Within DFT (r2SCAN), HfGa$_{2}$ in I4$_{1}$/amd is found to have a bulk modulus K of 115 GPa.

Within DFT (r2SCAN), Sr$_{2}$SF$_{2}$ in P$\bar{3}$m1 is found to have a bulk modulus K of 62 GPa.

TaO(AsO4) in P4/n was studied in DFT (r2SCAN), where its bulk modulus K equals 76 GPa.

Within DFT (r2SCAN), cubic CsPbF3 in Pm-3m is found to have a bulk modulus K of 46 GPa.

Within DFT (r2SCAN), Sr$_{2}$AgO$_{2}$Cl in R$\bar{3}$m is found to have a bulk modulus K of 55 GPa.

AcBO3 in P21/m was studied in DFT (r2SCAN), where its bulk modulus K equals 101 GPa.

Within DFT (r2SCAN), Mg4P6N12S in I-43m is found to have a bulk modulus K of 153 GPa.

Within DFT (r2SCAN), InAlS$_{3}$ in Cc is found to have a bulk modulus K of 27 GPa.

LiBeP in P4/nmm was studied in DFT (r2SCAN), where its bulk modulus K equals 65 GPa.

Within DFT (r2SCAN), MgMoO3 in P-1 is found to have a bulk modulus K of 176 GPa.

wurtzite MgTe was studied in DFT (r2SCAN), where its bulk modulus K equals 37 GPa.

Within DFT (r2SCAN), PdPtAg in Imm2 is found to have a bulk modulus K of 178 GPa.

Zr$_{12}$P$_{13}$Se$_{11}$ in Pmm2 was studied in r2SCAN+rVV10, where its bulk modulus K equals 116 GPa.

Within r2SCAN+rVV10, SrPd in Pm-3m is found to have a bulk modulus K of 50 GPa.

PtTh$_{2}$N$_{2}$ in P$\bar{3}$m1 was studied in DFT (r2SCAN), where its bulk modulus K equals 128 GPa.

Hf$_{2}$Ga$_{3}$Bi in Cmcm was studied in DFT (r2SCAN), where its bulk modulus K equals 102 GPa.

cubic ZnS was studied in DFT (r2SCAN), where its bulk modulus K equals 79 GPa. When it is measured, the bulk modulus is 77.1 GPa.

ZrNF in Fdd2 was studied in DFT (r2SCAN), where its bulk modulus K equals 161 GPa.

CdZn3Se4 in P-43m was studied in DFT (r2SCAN), where its bulk modulus K equals 61 GPa.

Within DFT (r2SCAN), ullmannite-type PdSbTe is found to have a bulk modulus K of 85 GPa.

Within DFT (r2SCAN), MgWO$_{3}$ in P$\bar{1}$ is found to have a bulk modulus K of 185 GPa.

Within DFT (r2SCAN), tetragonal Ruddlesden-Popper Sr$_{3}$Hf$_{2}$O$_{7}$ in I4/mmm is found to have a bulk modulus K of 146 GPa.

La3CuBeS6 in P63 was studied in DFT (r2SCAN), where its bulk modulus K equals 53 GPa.

Within DFT (r2SCAN), ordered Hf$_{0.5}$Zr$_{0.5}$O in P$\bar{6}$ is found to have a bulk modulus K of 220 GPa.

Ni$_{3}$GaBi$_{2}$ in R$\bar{3}$m was studied in DFT (r2SCAN), where its bulk modulus K equals 110 GPa.

Within DFT (r2SCAN), LiSrSF in P4/nmm is found to have a bulk modulus K of 55 GPa.

Within DFT (r2SCAN), hexagonal Y$_{2}$O$_{2}$S is found to have a bulk modulus K of 127 GPa.

ZrAlSb in P4/nmm was studied in DFT (r2SCAN), where its bulk modulus K equals 90 GPa.

Within DFT (r2SCAN), Zn4P6ON12 in I-43m is found to have a bulk modulus K of 169 GPa.

Zr$_{2}$Al$_{5}$Sn in P4/mmm was studied in DFT (r2SCAN), where its bulk modulus K equals 106 GPa.

hexagonal GeO$_{2}$ was studied in r2SCAN+rVV10, where its bulk modulus K equals 44 GPa. Experimentally, it has a bulk modulus of 42 GPa (single crystal, from measured single-crystal elastic constants).

Within DFT (r2SCAN), DyBi$_{3}$O$_{6}$ in R$\bar{3}$ is found to have a bulk modulus K of 55 GPa.